Calculated properties

- HfCu₂Al (P6₃/mmc): r²SCAN lattice parameter a 4.178 angstrom, c 7.915 angstrom, calculated density 9.233 g/cc, mean distance to the closest neighbouring atom 2.556 angstrom, closest atom–atom distance 2.513 angstrom
- blue gold (AuIn₂): r²SCAN lattice parameter a 6.566 angstrom; vs measured: a = 6.51 Å (CaF2 type)
- Ba₄SrGaAl₅ (P6̄m2): r²SCAN lattice parameter a 6.024 angstrom, c 10.99 angstrom
- 2H-NbS2 (P63/mmc), Si substituting for S, 1 in 16: rVV10 lattice parameter a 3.387 angstrom, c 11.96 angstrom, mean distance between the dopant and its 3 nearest neighbours 2.343 angstrom, relative variation of the volume per atom -0.219 %
- silicon(IV) oxide (P2₁2₁2₁), Te_Si center (site 1 of 2), 1 in 8: r²SCAN lattice parameter a 7.351 angstrom, lattice parameter b 6.621 angstrom, c 7.303 angstrom, mean distance between the dopant and its 4 nearest neighbours 1.946 angstrom, relative variation of the volume per atom 3.035 %
- 1T-silicon ditelluride (P3̄m1), Br_Te center, 1 in 18: r2SCAN+D3(BJ) lattice parameter a 3.796 angstrom, c 6.686 angstrom, mean distance between the dopant and its 3 nearest neighbours 2.867 angstrom, relative variation of the volume per atom 0.114 %
- Sb₄S₃SeTe₂ (R3m), I_S center (site 2 of 3), 4.76% I: rVV10 lattice parameter a 4.219 angstrom, c 57.10 angstrom, mean distance between the dopant and its 3 nearest neighbours 3.318 angstrom, relative variation of the volume per atom 3.744 %
- Hf₂Ni₄ZnAl (P3̄m1), Pb_Al center, 1 in 4: GGA-PBEsol lattice parameter a 4.079 angstrom, c 7.886 angstrom, mean distance between the dopant and its 6 nearest neighbours 2.551 angstrom, relative variation of the volume per atom 1.901 %
- β-selenious anhydride (Pmc2₁), Ir_Se center (site 2 of 2), 1 in 8: r2SCAN+rVV10 lattice parameter a 5.204 angstrom, lattice parameter b 4.530 angstrom, c 7.366 angstrom, mean distance between the dopant and its 3 nearest neighbours 1.781 angstrom, relative variation of the volume per atom 3.628 %
- germanium(II) iodide (P3̄m1): rev-vdW-DF2 lattice parameter a 4.238 angstrom, c 20.87 angstrom, calculated density 5.009 g/cc, mean distance to the closest neighbouring atom 3.017 angstrom, average layer-to-layer distance 6.958 angstrom
- Y₄Co₄Ga (C2/m): GGA-PBEsol lattice parameter a 10.02 angstrom, lattice parameter b 4.012 angstrom, c 8.745 angstrom; vs measured: a = 10.233, b = 4.115, c = 8.811 Å (single-crystal and powder diffraction, on the paper's own axes)
- HfPd₂Cu (Pmmn): r²SCAN lattice parameter a 4.566 angstrom, lattice parameter b 5.555 angstrom, c 4.824 angstrom, calculated density 12.35 g/cc, mean distance to the closest neighbouring atom 2.718 angstrom, closest atom–atom distance 2.714 angstrom
- MgTl₂ZnF₆ (Fm3̄m), Ga_Zn center, 1 in 4: r²SCAN lattice parameter a 8.220 angstrom, mean distance between the dopant and its 6 nearest neighbours 1.953 angstrom, relative variation of the volume per atom 0.731 %
- Hf₂W₂C₃Si (P6₃/mmc), P_C center (next to 6 W), 16.7% P: r²SCAN lattice parameter a 3.179 angstrom, c 24.36 angstrom, mean distance between the dopant and its 6 nearest neighbours 2.622 angstrom, relative variation of the volume per atom 4.825 %
- Hf₃Se₄Te₂ (P3m1): r2SCAN+D3(BJ) lattice parameter a 3.822 angstrom, c 19.25 angstrom
- L12 TiPt3 (Pm-3m), Zr substituting for Ti, 12.5% Zr: r²SCAN lattice parameter a 3.934 angstrom, mean distance between the dopant and its 12 nearest neighbours 2.818 angstrom, relative variation of the volume per atom 1.035 %